tetragonal Ti3RhZn2 [P4mm] by r2SCAN → V/N 15.2 Å³ per atom
NaAg2Bi3ZrS8 [C2/m] by MACE-MPA-0 (machine-learned potential) → V/N 24.3 Å³ per atom
monoclinic W2S2SeTe [Cm] by HSE06+D3 → V/N 20.2 Å³ per atom
tetragonal TiGeO4 [I-4m2] by HSE06 → V/N 10.9 Å³ per atom
tetragonal CaIr2SiGe [P4/nmm] by PBEsol → V/N 17.1 Å³ per atom
triclinic Pt2SeS2Te [P1] by r2SCAN+D3(BJ) → V/N 20.2 Å³ per atom
ScPdP [Pnma] by PET-MAD-S 1.6 (machine-learned potential) → V/N 15.9 Å³ per atom
tetragonal LiMnPt2Sn2 [P-4m2] by HSE06 → V/N 20.0 Å³ per atom
Zr2CdAu [P21/m] by PBEsol → V/N 20.2 Å³ per atom
monoclinic Hg2AlGa3Se4Te4 [C2] by PET-OMAD-S (machine-learned potential) → V/N 28.4 Å³ per atom
rhombohedral BiGaSnTe [R3m] by LDA → V/N 32.7 Å³ per atom
Mg4LaIr2 [P42/mnm] by PBEsol → V/N 20.1 Å³ per atom
rhombohedral ordered K2.5Li0.5As [R-3m] by MACE-MPA-0 (machine-learned potential) → V/N 33.2 Å³ per atom
monoclinic Y5ZrN6 [C2/m] by SevenNet-0 (machine-learned potential) → V/N 14.3 Å³ per atom
monoclinic Zn4Hg4SeSTe6 [Cm] by r2SCAN → V/N 30.0 Å³ per atom
tetragonal praseodymium oxytelluride [I4/mmm] by r2SCAN → V/N 21.1 Å³ per atom [measured: volume 21.16 Å³/atom (diffraction)]
trigonal La2Ir [P-3m1] by PET-OMAD-S (machine-learned potential) (remark: doubtful: it relaxed to a cell whose proportions differ from the given one's by over 8%) → V/N 31.5 Å³ per atom
CuAl2PSe2 [F222] by r2SCAN → V/N 21.2 Å³ per atom
monoclinic AgAuTa2S6 [C2/m] by MACE-MPA-0 (machine-learned potential) → V/N 19.0 Å³ per atom
triclinic ordered Cd0.625Hg0.375O [P1] by r2SCAN+D3(BJ) → V/N 14.0 Å³ per atom
tetragonal Zr2N [I4_1/amd] by r2SCAN+rVV10 → V/N 16.3 Å³ per atom
Ca2AlSi [Amm2] by r2SCAN → V/N 26.0 Å³ per atom
orthorhombic Ti4NiAl7 [Immm] by EAM (force field) → V/N 16.6 Å³ per atom
tetragonal Cs2CuAuCl2Br4 [I4/mmm] by r2SCAN+D3(BJ)+SOC → V/N 30.6 Å³ per atom
orthorhombic CoPd2Pt2Ni4 [Imm2] by EAM (force field) → V/N 12.6 Å³ per atom
LaTl5Te4 [C2/m] by PET-MAD-S 1.6 (machine-learned potential) → V/N 38.6 Å³ per atom
cubic Zr4Ir4Cu4AlGa3 [P-43m] by r2SCAN → V/N 15.5 Å³ per atom
cubic Hf12Ir3Pt [Fm-3] by r2SCAN → V/N 19.1 Å³ per atom
monoclinic Ba2ZnAsSb [P2_1/m] by r2SCAN → V/N 35.3 Å³ per atom
orthorhombic Ag2CuSn2 [Fmmm] by rVV10 → V/N 21.1 Å³ per atom
orthorhombic CdGePAs [I2_12_12_1] by r2SCAN → V/N 23.8 Å³ per atom
tetragonal Mg3Sc4Cu [P4/mmm] by PBEsol → V/N 21.2 Å³ per atom